First-principles data

With r2SCAN+rVV10, we obtain for MgGe3Se4 (R3m) a volume of 22.0 Å^3/atom.
Calculations on Th3P4-type Nd3Se4 with r2SCAN+rVV10 (remark: 4f moments left out) yield a net spin moment of 0.00 μ_B/atom.
Calculations on ZnPt2O3 (I-4m2) (temperature: 300) with r2SCAN yield a lattice thermal conductivity along the c axis at room temperature (BTE, r2SCAN) of 16.36 W/(m K).
Calculations on Be2GeO4 (I-4) with fully quasi-harmonic phonons in HSE06 (with r2SCAN's k-mesh correction) yield an α_V/3 (300 K, full QHA, HSE06) of 3.9 ×10⁻⁶ K⁻¹.
With r2SCAN, we obtain for Nd3CuO (Cmcm) (remark: 4f moments left out) a net spin moment of 0.05 μ_B/atom.
With r2SCAN, we obtain for the strontium lanthanum titanium oxide Sr2LaTi3O9 (P-3c1) a bulk elastic modulus of 189 GPa.
Calculations on the bismuth manganese titanium oxide Bi2MnTiO6 (P2_1) with r2SCAN yield a bulk elastic modulus of 60 GPa.
With r2SCAN+rVV10, quasi-harmonic to first order, we obtain for Na3As-type lithium phosphide a r²SCAN orientation-averaged coefficient of linear thermal expansion at room temperature of 22.7 ×10⁻⁶ K⁻¹, an average Grüneisen parameter at room temperature (r2SCAN) of 1.16 and a r2SCAN thermal pressure coefficient at room temperature of 2.69 MPa/K.
With r2SCAN, we obtain for BaPTe3 (P2_1/c) a net spin moment of 0.00 μ_B/atom.
With HSE06, we obtain for Li2MgCrRe2B6P12 (Cm) a theoretical electronic band gap of 1.27 eV.
With r2SCAN+DMFT at 600 K with no U on the anions, paramagnetic, at long wavelengths, we obtain for ilmenite nickel(II) titanate (R-3) a long-wavelength index of refraction from dynamical mean-field theory of 2.27.
When PtTe2 (P-3m1) is measured, the formation enthalpy is -14 kcal/mol (298 K). With r2SCAN+rVV10, we obtain for platinum ditelluride (PtTe2) (R-3m) a ΔH_f of -0.40 eV per atom.
In experiments on TiSb2 (I4/mcm), the bulk modulus is 91 GPa (CuAl2-type, resonant ultrasound spectroscopy). With r2SCAN+rVV10, we obtain for TiSb2 (I4/mcm) a bulk elastic modulus of 98 GPa.
Calculations on inverse perovskite Lu3InN with r2SCAN yield a bulk elastic modulus of 104 GPa.
Calculations on a (110)-oriented surface of Sr2CaSbO6 (P2_1/c) with r2SCAN yield an E_surf of 0.81 J m⁻².
With Boltzmann equation in r2SCAN, with Hg's mass set to 65.4, we obtain for BaSrHgGe (F-43m) (temperature: 300, mass of: Hg, mass: 65.4) an orientation-averaged phonon thermal conductivity at room temperature from the Boltzmann transport equation using r²SCAN and a modified mass for one element of 0.87 W/(m K), a maximum directional κ_L at room temperature from the r2SCAN phonon Boltzmann transport equation with one element's mass modified of 0.87 W/(m K), a lattice thermal conductivity along the least conductive direction at room temperature (BTE, r2SCAN, one element's atomic mass modified) of 0.87 W/(m K), a ratio of κ_ph along the most conductive direction to that along the least conductive at room temperature with one element assigned a different mass (Boltzmann transport, r²SCAN meta-GGA) of 1.00, a mean phonon thermal conductivity of the isotopically pure crystal at room temperature from the Boltzmann transport equation in r2SCAN, with the mass of one element altered of 0.87 W/(m K) and a r²SCAN BTE mode-averaged phonon linewidth normalized by frequency at room temperature with mass substitution on one element of 4.32 %.